* titanite-type CaGe2O5 (space group C2/c): LC-ωPBE calculated largest energy gap near the Fermi level 10.30 eV, calculated occupied-unoccupied gap 10.30 eV
* Ga5AlP2As4 (space group Pmm2): DD-r2SCANH calculated largest energy gap near the Fermi level 2.035 eV, calculated occupied-unoccupied gap 2.035 eV
* BaHSI (space group P6_3mc), Lu_{Ba} defect, substitution level 1/8: HSE06 calculated largest energy gap near the Fermi level 3.893 eV, calculated occupied-unoccupied gap 0.000 eV
* CdI2-type NiO2, Si_{Ni} defect, substitution level 1/9: HSE06+D3(BJ) calculated largest energy gap near the Fermi level 2.555 eV, calculated occupied-unoccupied gap 2.555 eV
* Ge4SSe3 (space group Pm), neutral Se_{i} defect, 32 atoms per supercell: HSE06 calculated largest energy gap near the Fermi level 1.353 eV, calculated occupied-unoccupied gap 1.353 eV; vs measured: GeS0.25Se0.75 (alloy, Pnma): band gap = 1.27 eV (nanostructure, diffuse reflectance)
* WAlO4 (space group C2/m), P_{O} defect (site 3 of 3), substitution level 1/24: PBE0 calculated largest energy gap near the Fermi level 1.854 eV, calculated occupied-unoccupied gap 1.854 eV, total spin moment per cell 1 μB, highest spin magnetic moment among all atomic sites 0.464 μB
* HgZn2SSe2 (space group Cm): HSE06 calculated largest energy gap near the Fermi level 1.408 eV, calculated occupied-unoccupied gap 1.408 eV
* HNiOF (space group R3m), Pd_{Ni} defect, substitution level 1/7: mTASK calculated largest energy gap near the Fermi level 2.354 eV, calculated occupied-unoccupied gap 2.354 eV
* CsRbHgTe (space group F-43m): HSE06 calculated largest energy gap near the Fermi level 2.545 eV, calculated occupied-unoccupied gap 2.545 eV
* AgSAsO (space group P2_1): PBEsol calculated largest energy gap near the Fermi level 1.828 eV, calculated occupied-unoccupied gap 1.828 eV
* PbSnSSe (space group P2/m), neutral Pb_{i} defect, 32 atoms per supercell: HSE06 calculated largest energy gap near the Fermi level 0.252 eV, calculated occupied-unoccupied gap 0.252 eV
* Cd5ZnTe6 (space group I222), Sb_{Te} defect (next to 3 Cd and 1 Zn), substitution level 1/12: HSE06 calculated largest energy gap near the Fermi level 0.812 eV, calculated occupied-unoccupied gap 0.000 eV
* Ti4Pt4GeSi3 (space group I-42m): DD-RSH-CAM calculated largest energy gap near the Fermi level 1.514 eV, calculated occupied-unoccupied gap 1.514 eV
* tetragonal zircon BiVO4 (space group I4_1/amd), S_{O} defect, substitution level 1/24: HSE12 calculated largest energy gap near the Fermi level 3.988 eV, calculated occupied-unoccupied gap 3.988 eV
* HgCrF6 (space group R-3), neutral Ar_{i} defect, 32 atoms per supercell: GAM calculated largest energy gap near the Fermi level 1.635 eV, calculated occupied-unoccupied gap 0.000 eV
* Al2BP3 (space group Cm), neutral v_{B} defect (site 2 of 2), 72 atoms per supercell: PBEsol calculated largest energy gap near the Fermi level 0.589 eV, calculated occupied-unoccupied gap 0.000 eV
* LiTl2GaF6 (space group P-3m1): HSE06 calculated largest energy gap near the Fermi level 6.197 eV, calculated occupied-unoccupied gap 6.197 eV
* Li2TaO3 (space group C2/m), neutral v_{Ta} defect, 36 atoms per supercell: mBJ calculated largest energy gap near the Fermi level 4.688 eV, calculated occupied-unoccupied gap 0.000 eV
* SrTaNO2 (space group P4mm): HSE06 calculated largest energy gap near the Fermi level 2.622 eV, calculated occupied-unoccupied gap 2.622 eV; vs measured: SrTaNO2 (tetragonal perovskite, I4/mcm): band gap = 2.1 eV (powder, diffuse reflectance)
* SiO2 (space group Ibam), Cd_{Si} defect (site 2 of 2), x_Cd = 16.7%: HSE06 calculated largest energy gap near the Fermi level 3.282 eV, total spin moment per cell 2 μB, highest spin magnetic moment among all atomic sites 0.603 μB; vs measured: undoped SiO2 (amorphous, fused silica): band gap = 9.0 eV (298 K)
* InAl2BN4 (space group P-42m): r2SCANh calculated largest energy gap near the Fermi level 3.213 eV, calculated occupied-unoccupied gap 3.213 eV
* HgZn5Te6 (space group P-4m2), neutral v_{Zn} defect (site 2 of 3), 24 atoms per supercell: HSE06 (remark: doubtful: the moment doesn't fit the electron count, so bands are partly filled on this k-mesh) calculated largest energy gap near the Fermi level 1.203 eV, calculated occupied-unoccupied gap 0.000 eV, total spin moment per cell 1.248 μB, highest spin magnetic moment among all atomic sites 0.261 μB
* K2SiH6 (space group Fm-3m), neutral F interstitial, 36-atom cell: HSE06 calculated largest energy gap near the Fermi level 2.106 eV, calculated occupied-unoccupied gap 0.672 eV, total spin moment per cell 1 μB, highest spin magnetic moment among all atomic sites 0.122 μB
* RbScTl2Cl6 (space group R3), Zn_{Tl} defect (site 1 of 2), x_Zn = 12.5%: DD-r2SCANH calculated largest energy gap near the Fermi level 4.016 eV, total spin moment per cell 1 μB, highest spin magnetic moment among all atomic sites 0.326 μB
* Ba2WO5 (space group Pnma), Sn_{W} defect, substitution level 1/4: r2SCAN+D3(BJ) calculated largest energy gap near the Fermi level 2.587 eV, calculated occupied-unoccupied gap 0.000 eV; vs measured: undoped Ba2WO5 (Pnma): band gap = 3.9 eV (powder, UV-vis diffuse reflectance)
* In5GaP2As4 (space group P3m1), neutral As-on-P antisite (next to 3 Ga and 1 In), 48-atom cell: HSE06 calculated largest energy gap near the Fermi level 0.474 eV, calculated occupied-unoccupied gap 0.474 eV
* AlB2P2As (space group P21), neutral As-on-P antisite (next to 4 B), 48-atom cell: r2SCAN calculated largest energy gap near the Fermi level 0.537 eV, calculated occupied-unoccupied gap 0.537 eV
* Mg₅ZnO₆ (space group R32, no. 155), B substitutional on Zn, 1/4 substitution: MGGAC calculated largest energy gap near the Fermi level 3.740 eV, calculated occupied-unoccupied gap 0.000 eV
* Ga9TeSe5S3 (space group P31m), two solute atoms near each other: GW (G0W0@r2SCAN) calculated largest energy gap near the Fermi level 1.994 eV, calculated occupied-unoccupied gap 1.994 eV
* Sn4PtS8Se2 (space group P3m1): r2SCAN+rVV10 calculated largest energy gap near the Fermi level 0.486 eV, calculated occupied-unoccupied gap 0.486 eV
* Cd2Zn5Te7 (space group R3m): HSE06 calculated largest energy gap near the Fermi level 1.799 eV, calculated occupied-unoccupied gap 1.799 eV
* Mg2Cd4S5Se (space group Cm), Al_{Cd} defect (site 2 of 4), substitution level 1/12: LDA calculated largest energy gap near the Fermi level 1.301 eV, calculated occupied-unoccupied gap 0.000 eV